Computed values

| formula | symmetry | case | measured | functional | remark | result |
|---|---|---|---|---|---|---|
| Y3GaN | Pm-3m | neutral gallium vacancy defect, 40-atom cell, from the pure elements | - | PET-OMat-S (machine-learned potential) | - | ΔEf 3.24 eV |
| LaY2Fe4Ni5 | C2 | - | - | PBEsol | - | computed band gap Eg 0.00 eV |
| Ti5Ru4Pd | P4/mmm | - | - | EV93 | - | average DOS within approximately ±0.2 eV of the Fermi level 0.686 states/eV per atom |
| In4GaP2As3 | P1 | Sn substituting for P (next to 1 Ga and 3 In), 1 in 6 | - | HSE06 | - | computed largest Eg near the Fermi energy 0.385 eV; computed energy separation between the highest filled and lowest empty states 0.000 eV |
| Cs2V5O13 | I4mm | neutral O vacancy (site 1 of 4), 40-atom cell | - | HSE06 | - | computed largest Eg near the Fermi energy 1.213 eV; computed energy separation between the highest filled and lowest empty states 0.310 eV; total spin magnetic moment of the cell 4 Bohr magnetons; maximum site-projected spin moment 2.253 Bohr magnetons |
| ordered PtS1.5Se0.5 | C2/m | - | - | HSE06+D3 | - | average interlayer spacing 5.667 Å |
| Sc3Ta2NbC6 | - | slab model of the (010) surface, about 14 Å thick ({11-20} on the underlying hexagonal axes), with Y for the outermost Sc | - | HSE06 | - | E_vac − EF 3.35 eV |
| Sc5Au4In(101) | P4/mmm | 13.2 Å film | - | r²SCAN | - | surface energy σ 1.45 J m⁻² |
| TiCoNi4Al4 | Cm | (010) surface, 4.1 Å film | - | r²SCAN | - | computed band gap Eg 0.00 eV |
| MgAu5Cu4(101) | P4/mmm | 12.4 Å film | - | PBEsol | - | surface energy σ 1.48 J m⁻² |
| Hf3Ti7Ga3Sb3 | P-62m | Ge substituting for Sb, 1 in 6 | - | vdW-DF3-opt1 | - | average DOS within approximately ±0.4 eV of the Fermi level 0.751 states/eV per atom |
| Hf3Co2Ni4Si6 | C2/m | neutral silicon vacancy defect (site 1 of 3), 45-atom cell, from the pure elements | - | PBEsol | - | ΔEf 2.96 eV |
| CaSnO3 | R-3 | Co substituting for Sn, 1 in 8 | undoped CaSnO3 (R-3): band gap = 4.4 eV (powder, optical absorption) | HSE06 | - | computed largest Eg near the Fermi energy 2.528 eV; computed energy separation between the highest filled and lowest empty states 2.528 eV; total spin magnetic moment of the cell 5 Bohr magnetons; maximum site-projected spin moment 3.352 Bohr magnetons |
| Mn3VCr3Ru | Pmmm | - | - | PBEsol | doubtful | VRH Poisson's ratio 0.302; longitudinal sound velocity vl (polycrystalline) 6.049 km s⁻¹; transverse sound velocity vt of the polycrystalline aggregate 3.221 km s⁻¹; ΘD (elastic) 471.7 K |
| CdAlSbSe(11-20) | R3m | 19.5 Å film | - | r²SCAN+D4 | - | computed band gap Eg 1.29 eV |
| TaMn | - | slab model of the (110) surface, about 13 Å thick, with Fe for the outermost Mn | - | PBEsol | - | average DOS within approximately ±0.2 eV of the Fermi level 0.609 states/eV per atom |
| Ti5P3 | P63/mcm | neutral titanium vacancy defect (8-fold site), 32-atom cell, P-rich | - | HSE06 | doubtful: it includes the strain energy of another functional's geometry | ΔEf -0.12 eV |
| CaMo6Te6 | P-6 | neutral tellurium self-interstitial, 26-atom cell, from the pure elements | - | revTPSS | doubtful: it includes the strain energy of another functional's geometry | ΔEf 1.72 eV |
| Mn2Fe3Pt2Ni3(110) | P4mm | 5.5 Å film | - | r²SCAN | not the ground state | E_vac − EF 4.63 eV |
| TlHCl2 | P21/m | 2D sheet, 2 layers | - | r²SCAN+rVV10 | - | CBM depth below vacuum 3.38 eV |
| In4Ga3Sb7 | R3 | Te substituting for Sb (site 2 of 3), 1 in 14 | - | r²SCAN | doubtful | ΔE_sub -0.04 eV |
| In2AlAs3 | P63mc | neutral antisite arsenic on the indium sublattice (site 2 of 2), 36-atom cell | - | r²SCAN | - | average outward displacement of the defect's nearest neighbors -0.006 Å; maximum atomic displacement in the host lattice 0.055 Å |
| SmScO3 | Pnma | - | a = 5.762, b = 7.967, c = 5.534 Å (diffraction, on the paper's own axes) | PBEsol | - | unit-cell parameter a 5.725 Å; unit-cell edge length b 7.898 Å; c-axis lattice parameter 5.504 Å; density 6.495 g cm⁻³; mean nearest-neighbour (NN) spacing 2.119 Å; minimum nearest-neighbour distance 2.078 Å |
| Heusler MnCo2Si | - | tantalum substituting for manganese, 1 in 8 | - | PBEsol+DMFT | - | largest persistent d-electron local moment in the paramagnet 3.300 Bohr magnetons; max. d-shell μ_inst 3.502 Bohr magnetons |